DFT results

[r²SCAN+rVV10] K2BeO2 (P21/c), (010) surface: surface energy per unit area = 0.37 J m-2
[DFT-r2SCAN] cubic Th-Pt compound ThPt2 (Fd-3m): average volume per atom = 19.8 Å^3/atom
[r²SCAN+rVV10] cubic Pd3HgH (palladium mercury hydride) (Pm-3m): calculated VBM–CBM gap = 0.00 eV
[VASP (PBEsol with hybrid band edges)] germanium–silicon with 42% silicon content, doped with gallium to 10^20.35 atoms/cm³ and tin to 10^20 atoms/cm³ and grown at 900 °C in a hydrogen ambient of 10^0 bar: log10 hole carrier concentration (cm-3) = 20.35, acceptor ionisation energy = 0.0228 eV, log₁₀ solid solubility (cm⁻³) = 20.33, supersaturation Δμ = 0.0131 eV
[DFT-r2SCAN] rhombohedral Ba-Sr-Pd compound Ba2SrPd2 (R-3): magnetic moment = 0.00 μB per atom
[DFT-r2SCAN] Am2O3 (P-3m1): formation energy from the elements = -3.19 eV per atom [experiment: Am2O3 (phase not stated): formation enthalpy -1690.4 kJ/mol (298 K)]
[DFT-r2SCAN] Ge: germanium with 1 B and 1 N added, and 3 Ge removed, in charge state −1, structure 4b4f67: energy difference ΔE with respect to the starting configuration = -0.01 eV
[effective-mass theory with HSE06 parameters and dopant level] magnesium-doped GaP (dopant concentration 5×10¹⁶/cm³, strain +0.6%): impurity ionization energy = 43.5 meV, √⟨r²⟩ = 2.55 nm
[our DFT code (PBEsol)] annealed Si (top layer: 35 nm, P 6×10²⁰/cm³, substrate: B 2×10¹⁷/cm³, anneal: 1250 °C, 0.001 s): R_□ = 134 Ω/sq, electrically active surface concentration = 40.5 10¹⁹ cm⁻³
[VASP (PBE, rigid bands)] CH3|Si1Ge3Si1|Cl at +1.5% strain with 15×10¹² electrons per cm²: gate bias voltage = 2.96 V, capacitance-equivalent thickness (CET) = 1.92 nm
[DFT-r2SCAN] tetragonal IrOsPSiTh (P4/nmm): formation energy from the elements = -1.04 eV per atom
[RPBE] tetragonal GdTiAs (gadolinium titanium arsenide) (I4/mmm), (001) face: RPBE adsorption energy of N = 0.11 eV
[r²SCAN+rVV10] Hf2SnSb3 (P-4m2): calculated density = 9.89 g/cm³, energy relative to competing phases = 24 meV per atom, cohesive energy per atom = 4.65 eV per atom, DOS at E_F = 0.30 per eV per atom
[VASP (PBEsol)] CuAlO2 (dopant: Mg, doping density: 10^20.3/cm³, growth: 630 °C at anion share 0.6 and Cu share 1): acceptor ionisation energy = 0.541 eV
[DFT-r2SCAN] TlLaThN2 (I4mm): largest site-resolved magnetic moment = 0.23 μB, saturation magnetization = 0.00 T, spin polarization ratio at the Fermi energy (absolute value) = 0.0 %, E(lowest non-FM order) − E(FM) = -12 meV per magnetic atom
[DFT-r2SCAN] SrRh (P63/mmc): calculated VBM–CBM gap = 0.00 eV
[DFT-r2SCAN] half-Heusler yttrium platinum antimonide, (100) face: WF = 3.74 eV
[r²SCAN+rVV10] monoclinic BeW2S7 (beryllium tungsten sulfide) (C2), (001) face: IP = 6.70 eV
[r²SCAN+rVV10] triclinic Re3Se4Te (P-1): calculated density = 8.73 g/cm³, energy relative to competing phases = 4 meV per atom, cohesive energy per atom = 5.03 eV per atom
[optB86b-vdW] Sc2AsI2 (R-3m): average volume per atom = 27.4 Å^3/atom
[DFT-r2SCAN] ThB6 (Pm-3m): magnetic moment = 0.00 μB per atom
[B3LYP-D3(BJ)] SiMe(tBu)(NMe2)2, 200 °C: TS energy on the oxide surface = 0.41 eV, reaction energy on oxide = -0.93 eV
[DFT-PBE] LuNi4Sn (F-43m): formation energy from the elements = -0.39 eV per atom
[QSGW] cubic rubidium aluminate (RbAlO2) (Fd-3m): minimum direct band gap (QSGW) = 8.31 eV
[DFT-r2SCAN] tetragonal Ti-Cu-Cd compound Ti2CuCd (P4/nmm): magnetic moment = 0.00 μB per atom
[DFT-r2SCAN] tetragonal UPt2Si2 (uranium platinum silicide) (P4/nmm): average volume per atom = 17.5 Å^3/atom [experiment: volume 17.07 Å³/atom (diffraction)]
[vdW-DF-cx] rhombohedral NaTi2S4 (sodium titanium sulfide) (R3m): formation energy from the elements = -1.42 eV per atom
[r²SCAN+rVV10] trigonal PbZn4Cl12 (lead zinc chloride) (P312), (0001) face: E_vac − E_VBM (semilocal DFT) = 8.23 eV, E_vac − E_CBM (semilocal DFT) = 6.36 eV
[DFT-r2SCAN] M'-yttrium tantalate: ε_elec from r2SCAN = 4.30
[DFT-r2SCAN] rhombohedral As3Ni4Te2 (R3m): current spin polarization P (majority minus minority) = 0.0 %
[r²SCAN+rVV10] orthorhombic K3HfBeP3 (potassium hafnium beryllium phosphide) (Pmn21), (010) face: WF = 1.57 eV
[DFT-r2SCAN] trigonal Ti-Nb-Sn compound Ti4NbSn3 (P-31m) (remark: the magnetic order is undecided): magnetic moment = 0.03 μB per atom